First-principles data

* ScZr₂Au₆(100) slab in C2/m, film 6.5 angstroms in thickness: r²SCAN average nearest-neighbor distance ⟨d_NN⟩ 2.755 Å, height difference between the highest and lowest nuclei in the film 5.540 Å, minimum nearest-neighbour distance 2.717 Å
* Ta₂WSe₂Te₄ in P3m1, neutral vacant tantalum site (Va_Ta) (site 2 of 2), 36-atom supercell, referenced to the pure elements: rev-vdW-DF2 (remark: doubtful: it includes the strain energy of another functional's geometry) formation enthalpy 1.63 eV
* BaZn₂GeSi in I4mm, neutral vacant germanium site (Va_Ge), 25 atoms/cell: r²SCAN electronic density of states near the Fermi level (within about 0.4 eV) 0.232 states/eV per atom
* ThC, film with its surfaces parallel to the (001) planes, around 8 Å in thickness: GGA-PBEsol electron work function 2.85 eV
* Cu2ZrSTe2 in P-1, neutral Te vacancy (4-fold site), 24-atom cell: r2SCAN+D3(BJ) net μ_spin per cell 2 Bohr magnetons, largest on-site spin moment 0.591 Bohr magnetons
* PtS in P4₂/m, ruthenium substitutional on platinum (Ru_Pt) (site 3 of 3), doped with 6.25% ruthenium: r²SCAN cell length a 6.425 Å, unit cell dimension c 6.654 Å, mean dopant-site bond length (CN = 4) 2.360 Å, ΔV/V (per-atom volumes) -0.218 %
* Ti₆Al₂C in Fm3̄m: GGA-PBEsol mass density 4.317 g cm⁻³, average nearest-neighbor distance ⟨d_NN⟩ 2.262 Å, cell length a 8.161 Å, mean separation ⟨d⟩ between aluminum and its 12 closest neighbors 2.886 Å
* Ga₂Al₂B₃As₇ in I4̄m2, sulfur substitutional on arsenic (S_As) (site 1 of 4), doped with 7.14% sulfur: GGA-PBEsol (remark: doubtful: the moment doesn't fit the electron count, so bands are partly filled on this k-mesh) net μ_spin per cell 0.528 Bohr magnetons, largest on-site spin moment 0.148 Bohr magnetons
* hexagonal BN: HSE calculated min. direct gap 5.966 eV; vs lab value: BN (hexagonal (layered), P63/mmc): smallest direct gap = 6.42 eV (film, 300 K, photocurrent excitation spectroscopy)
* MoCoNi₂, film with its surfaces parallel to the (001) planes, thickness ≈ 8 Å, indexed as {0001} in the underlying hexagonal cell, Ag substituted for the outermost Co: HSE calculated bandgap 0.00 eV
* Heusler ScAg₂In, neutral indium-on-silver antisite (In_Ag), 64 atoms/cell: SG4 (remark: doubtful) electronic density of states near the Fermi level (within about 0.4 eV) 0.419 states/eV per atom
* YBiSb₄O₈BrCl in I4mm: SG4 m_h* (harmonic average over directions) 0.683 m₀, G_VRH 44.76 GPa, Hill-averaged Young's modulus 113.1 GPa, maximum zone-centre vibrational frequency of the computational cell 530.1 cm-1, polycrystalline Poisson's ratio ν (Hill average) 0.263, v_L (polycrystal) 4.539 km s⁻¹
* β-cristobalite SiO₂ in I4̄2d, iron substitutional on silicon (Fe_Si), 1 of 8 replaced: HLE16 calculated E_gap (HOMO-LUMO) 0.385 eV
* stannite CZGeS in I-42m, substitutional B impurity at the Cu site, 1/8 substitution: BLYP (remark: doubtful: it includes the strain energy of another functional's geometry) substitutional energy 1.76 eV
* MnFe6Ga6 in Immm, neutral Ga vacancy (10-fold site), 26-atom cell, from the pure elements: r2SCAN+rVV10 (remark: doubtful: it includes the strain energy of another functional's geometry) formation enthalpy 1.71 eV
* CaCu₃SiGe₃O₁₂ in R3̄: GAM conduction-band effective mass 4.20 m₀
* Ta3WRu2 in P4/mmm, neutral Ru vacancy, 24-atom cell: HSE electronic density of states near the Fermi level (within about 0.4 eV) 0.380 states/eV per atom
* Ba₂As, film with its surfaces parallel to the (100) planes, thickness ~10 Å, La replacing the outermost Ba atoms: DFT-LDA electron work function 2.40 eV
* NbCoP(010) slab in Pnma, film 3.6 angstroms in thickness: r2SCAN+rVV10 electron work function 4.48 eV
* Cs2PbCl2IBr in Fmm2: HSE formation energy referenced to the I4/mmm phases of Cs₂PbCl₂Br₂ and Cs₂PbCl₂I₂ 1.686 meV per atom
* InGaAsSb(010) slab in Cm, film 6.5 angstroms in thickness: GGA-PBEsol electron affinity (EA) 4.65 eV
* TaCl₄ in C2/m, neutral vacant chlorine site (Va_Cl) (site 1 of 3), supercell of 40 atoms, under chlorine-rich conditions: r2SCAN+D3(BJ) formation enthalpy 4.33 eV
* InGa₅As₄Sb₂ in P3m1, neutral vacant gallium site (Va_Ga) (site 2 of 5), 36-atom supercell, referenced to the pure elements: MS0 (remark: doubtful: it includes the strain energy of another functional's geometry) formation enthalpy 2.06 eV
* TaMo₃S₇Se in P3m1, arsenic substitutional on selenium (As_Se), 1 of 4 replaced: HSE06+D3(BJ) electronic density of states near the Fermi level (within about 0.4 eV) 0.246 states/eV per atom
* InAl₄N₂P₃(112̄0) slab in R3m, film 3.6 angstroms in thickness: GGA-PBEsol calculated bandgap 1.88 eV
* BaTiV₂O₈(110) slab in C2/m, film 14.1 angstroms in thickness: HSE calculated bandgap 2.29 eV
* MgBePbGeP₄ in I4̄: r²SCAN Θ_D (elastic) 368.9 K
* Cd₃Zn₂S₂Se₃ in R3m: r²SCAN volume 24.9 A^3/atom
* NbRhSb(110) slab in F4̄3m, film 4.3 angstroms in thickness: HSE electron affinity (EA) 4.19 eV
* MnCo4Ge6 in I-42m, Sn substituting for Ge (4-fold site), 1 in 18: optB86b-vdW (remark: doubtful: it includes the strain energy of another functional's geometry) substitutional energy 0.56 eV
* WPtNi in I4mm: GGA-PBEsol ΔE_f -0.16 eV atom⁻¹
* InAl4P5 in I-4: r2SCAN+D3(BJ)-ATM (remark: doubtful) conduction-band effective mass 0.33 m₀